Computed values

compound & space group & case & measured & theory & remark & result \\
\hline
PbSnSTe & R3m & (0001)-plane biaxial strain: +2.4% & - & WC & - & calculated energy band gap 0.00 eV \\
Sn2GeSi & Pmm2 & (001)-plane biaxial strain: +2% & - & DFT (LDA) & doubtful & N(E) within ~0.2 eV of EF 0.072 states/eV per atom \\
wurtzite SiGe & P63mc & (10-10)-plane biaxial strain: +2.4% & - & DFT (PBEsol) & - & lowest ω_opt(Γ) (< 0 if imaginary) 72.27 cm-1 \\
YCo4B & P6/mmm & - & ordered moment = 0.6 μB (powder, for Co, neutron diffraction) & DFT (LDA) & - & N(E) within ~0.4 eV of EF 1.192 states/eV per atom; spin polarisation near the Fermi level -43.09 %; highest spin moment of any atom 1.401 μ_B \\
ZrO2 & P42/nmc & +3% uniaxial strain along [110] & unstrained ZrO2 (tetragonal, P42/nmc): band gap = 5.8 eV & PBE0 & - & calculated energy band gap 6.18 eV \\
2H-SnS2 & - & +2.4% biaxial strain parallel to (0001), zero out-of-plane strain & SnS2 (P-3m1): band gap = 2.1 eV (n-type) & HSE06@PBE & - & calculated energy band gap 1.91 eV \\
TaNb2P3 & I4/mmm & pressurized to 4 GPa & - & LAK & - & N(E) within ~0.2 eV of EF 0.686 states/eV per atom \\
cubic antiperovskite Sr3SnO & - & under uniaxial strain of -3% in the [110] direction & - & DFT (r2SCAN) & without LO-TO splitting & highest phonon wavenumber at q = 0 (without LO–TO splitting) 277 cm-1 \\
LaAlO3 & Imma & pressurized to 4 GPa & LaAlO3 (perovskite, R-3c) at ambient pressure: band gap = 5.6 eV & PBE+D3 & - & calculated lowest direct bandgap 3.757 eV \\
Fe5Ni2 & C2/m & - & - & DFT (PBE) & - & cell volume per atom 11.5 Å3/atom \\
Sc2MnFeO6 & Fm-3m & - & - & DFT (PBE) & - & calculated energy band gap 0.00 eV \\
Bi3SbTe6 & R3m & -1% biaxial strain in the (0001) plane & - & DFT (LDA) & - & cell volume per atom 32.4 Å3/atom \\
Hf3O & P312 & on the lattice of Ti3O & - & DFT (PBE) & - & N(E) within ~0.4 eV of EF 0.382 states/eV per atom \\
ScGaAl2N4 & P3m1 & - & - & DFT (LDA) & - & me* 0.85 m_e \\
Ta3NbO10 & Amm2 & (001)-plane biaxial strain: -3.6% & - & WC & - & calculated lowest direct bandgap 3.103 eV \\
TiSiO4 & Pmma & - & - & DFT (PBE) & - & ΔHf -2.91 eV per atom \\
Si3GeO8 & C2 & strained +3.38% in shear between [010] and [001] & - & SCAN & - & me* 0.58 m_e \\
Sc3CoB2C2 & Imm2 & (010)-plane biaxial strain: +0.5% & - & DFT (PBEsol) & - & lattice parameter a 3.496 Å; b lattice parameter 4.393 Å; c-axis length 12.19 Å; ρ 4.247 g/cc; average nearest-neighbor distance ⟨dNN⟩ 1.915 Å; shortest Co nearest-neighbour distance 2.056 Å \\
Pt4SeS7 & - & two-dimensional structure, ε_biax = +2% in plane & - & HSE06@PBE & - & calculated lowest direct bandgap 2.448 eV \\
PbSiGe2 & P-4m2 & - & - & DFT (PBEsol) & - & ΔHf 0.22 eV per atom \\
Cu2GeHfO4 & P-3m1 & - & - & DFT (r2SCAN) & - & N(E) within ~0.2 eV of EF 0.260 states/eV per atom \\
AuS & P63mc & - & - & PW91 & - & cell volume per atom 22.8 Å3/atom \\
TaSnSe4 & P2/m & - & - & r²SCAN+D3(BJ) & - & N(E) within ~0.2 eV of EF 0.402 states/eV per atom \\
VCl3 & - & two-dimensional structure, ε_biax = -1.2% in plane & - & DFT (PBE) & - & E_vac − EF 5.82 eV \\
CuTi & Pm-3m & at the lattice parameters of CuZr & - & RPBE & doubtful & net spin moment 0.50 μB per atom \\
HfZr3O8 & P-4m2 & - & - & PW91 & - & me* 0.87 m_e \\
LaMnCu & Imma & - & - & MACE-MPA-0 (machine-learned potential) & not the ground state; without LO-TO splitting & highest phonon wavenumber at q = 0 (without LO–TO splitting) 176 cm-1 \\
CoS & P63/mmc & pressurized to 2 GPa & CoS (P63/mmc) at ambient pressure: volume = 12.66 Å³/atom (diffraction) & LAK & - & cell volume per atom 13.0 Å3/atom \\
Ge2ZrSnO6 & P4/mmm & - & - & DFT (PBE) & doubtful & directionally averaged hole effective mass (harmonic mean) 1.599 m_e \\
NbZrGe2O8 & P-4m2 & - & - & MACE-MPA-0 (machine-learned potential) & without LO-TO splitting & highest phonon wavenumber at q = 0 (without LO–TO splitting) 680 cm-1 \\
Mo2Co3Ni3 & Pmmm & - & - & DFT (PBEsol) & - & ρ 10.00 g/cc; average nearest-neighbor distance ⟨dNN⟩ 2.487 Å; lattice parameter a 3.486 Å; b lattice parameter 3.648 Å; c-axis length 7.112 Å; average distance from the Mo site to its 12 nearest neighbors 2.520 Å \\
Si4GeSn3 & Cmm2 & - & - & revTPSS & - & ΔHf 0.14 eV per atom \\